DFT results

[r2SCAN+D3(BJ)] WSeTe (P-3m1): volume per atom = 22.9 Å³ per atom
[DFT-HSE06] MgO, atomically thin sheet: electron affinity χ = 1.45 eV
[vdW-DF-cx] fluorite-type NiSi2: volume per atom = 13.4 Å³ per atom; vs experimental value: volume 13.17 Å³/atom (diffraction)
[DFT-PBE] ScSnSe2I (I-4m2), [001] axis strained uniaxially by +1%: strain energy = 0.549 meV/atom, applied uniaxial stress (σ > 0 for tension) = 0.535 GPa
[DFT-PBE] SbGaN2 (P3m1): volume per atom = 17.0 Å³ per atom
[DFT-PBEsol] Cs4BiNbBr12 (R-3m), fixed Cs4BiNbI12 cell (remark: doubtful): average electron effective mass = 6.44 m_e
[DFT-PBE] In2GaAl3N6 (Cm): shortest In nearest-neighbour distance = 2.113 Å, first-shell In bond distance (max.) = 2.193 Å
[MACE-MPA-0 (machine-learned potential)] Pb2BiNbO6 (P4/mmm): lowest ω_opt(Γ) (< 0 if imaginary) = -265.3 cm^-1
[DFT-PBEsol] In2Mn2O7 (Fd-3m), ferromagnetic order: ΔE_f = -1.74 eV atom⁻¹
[DFT-r2SCAN] Al2O3 (P-4m2): lowest ω_opt(Γ) (< 0 if imaginary) = -273.7 cm^-1
[DFT-PBE] Mn3Al9P (P63/mmc): a-axis lattice constant = 7.487 Å, unit-cell edge length c = 7.513 Å
[SevenNet-0 (machine-learned potential)] Rb2SeCl3I3 (R3m) (remark: doubtful: it relaxed to a cell whose proportions differ from the given one's by over 8%; without LO-TO splitting): highest optical phonon frequency at Γ = 234 cm^-1
[MACE-MPA-0 (machine-learned potential)] Pb5SSe4 (I4/mmm): ΔE_f = -0.57 eV atom⁻¹
[rVV10] Ge2InSbTe5 (P3m1), [1-100] axis strained uniaxially by -1.6%: density of states N(E) averaged over approximately E_F ± 0.2 eV = 0.342 states/eV per atom, strain energy = 1.159 meV/atom, applied uniaxial stress (σ > 0 for tension) = -0.684 GPa
[DFT-PBEsol] ordered Sn0.5Ge0.25Si0.25 (P-4m2): ΔE_f = 0.08 eV atom⁻¹
[DFT-PBE] In3PAs2 (P3m1), under uniaxial strain of +2% in the [0001] direction, other dimensions fixed: strain energy = 3.464 meV/atom, applied uniaxial stress (σ > 0 for tension) = 1.927 GPa